crystal, space group, case, theory, result, lab value
Sc2AlN3, P21/m, -, r2SCAN meta-GGA, a 4.433 Å; b lattice parameter 4.410 Å; c 6.829 Å, -
Na2PS3, C2/m, -, r2SCAN meta-GGA, a 6.749 Å; b lattice parameter 11.21 Å; c 7.527 Å, "a = 6.736, b = 11.2, c = 7.531 Å (293 K, powder X-ray diffraction, on the paper's own axes)"
pyrite-type PtBi2, Pa-3, -, DFT (PBEsol), a 6.722 Å, "a = 6.683 Å (α, cubic, powder, X-ray diffraction)"
chalcopyrite copper indium diselenide, I-42d, "substitutional tin on the indium site (SnIn), 1 of 8 replaced", DFT (PBE), a 5.886 Å; c 11.84 Å; avg. dopant–NN distance (4 neighbors) 2.759 Å; relative change in mean atomic volume 0.780 %, -
LaPd2Ga3, P6/mmm, -, r2SCAN meta-GGA, a 5.431 Å; c 4.305 Å, "a = 5.444, c = 4.276 Å (diffraction)"
orthorhombic In2Ru, Fddd, -, DFT (PBEsol), a 5.187 Å; b lattice parameter 8.787 Å; c 9.463 Å, -
monoclinic Ge3Si3N8, Cc, "substitutional antimony on the germanium site (SbGe) (site 2 of 3), 1 of 6 replaced", DFT (PBEsol), a 8.168 Å; b lattice parameter 13.96 Å; c 5.803 Å; avg. dopant–NN distance (4 neighbors) 2.049 Å; relative change in mean atomic volume 3.210 %, -
orthorhombic Al2CuTi, Pmn21, -, DFT (PBEsol), a 4.113 Å; b lattice parameter 5.272 Å; c 5.335 Å; crystal density 4.747 g/cc; mean nearest-neighbour distance 2.584 Å; minimum interatomic distance 2.553 Å, -
orthorhombic nickel germanide, Pnma, -, DFT (PBEsol), a 5.293 Å; b lattice parameter 3.459 Å; c 5.719 Å; crystal density 8.330 g/cc; mean nearest-neighbour distance 2.322 Å; minimum interatomic distance 2.322 Å, "a = 5.4, b = 3.45, c = 5.85 Å (powder, X-ray diffraction, on the paper's own axes)"
tetragonal MnCr2O4, I41/amd, "substitutional bismuth on the manganese site (BiMn), 1 of 4 replaced", DFT (PBEsol), a 5.996 Å; c 8.463 Å; avg. dopant–NN distance (4 neighbors) 2.188 Å; relative change in mean atomic volume 4.742 %, -
Pt5HgP, P4/mmm, "Ir substituting for Pt (12-fold site), 1 in 20", r2SCAN meta-GGA, a 3.930 Å; c 7.194 Å; avg. dopant–NN distance (12 neighbors) 2.869 Å; relative change in mean atomic volume -0.245 %, -
orthorhombic AlGa3As4, Amm2, "substitutional germanium on the arsenic site (GeAs) (next to 4 Ga), x_Ge = 12.5%", DFT (PBEsol), a 4.017 Å; b lattice parameter 8.087 Å; c 11.37 Å; avg. dopant–NN distance (4 neighbors) 2.439 Å; relative change in mean atomic volume 0.296 %, -
monoclinic Ge2Si3, C2/m, "substitutional magnesium on the silicon site (MgSi) (site 2 of 3), 1 of 18 replaced", DFT (PBE), a 13.20 Å; b lattice parameter 3.959 Å; c 9.765 Å; avg. dopant–NN distance (4 neighbors) 2.582 Å; relative change in mean atomic volume 2.001 %, -
cubic SnOS, P213, -, DFT (PBE), a 5.807 Å, -
Na3Sb, Cmcm, "Sn substituting for Sb, under -1.2% of biaxial strain in the (11-20) plane, 1 in 8", DFT (PBEsol), a 5.363 Å; b lattice parameter 9.077 Å; c 9.317 Å; avg. dopant–NN distance (11 neighbors) 3.284 Å; relative change in mean atomic volume 0.293 %, -
AuCuAl4, Cmme, "Cd substituting for Al (next to 11 Al and 4 Cu), 12.5% Cd", DFT (PBEsol), a 5.182 Å; b lattice parameter 8.713 Å; c 8.710 Å; avg. dopant–NN distance (15 neighbors) 3.003 Å; relative change in mean atomic volume 2.774 %, -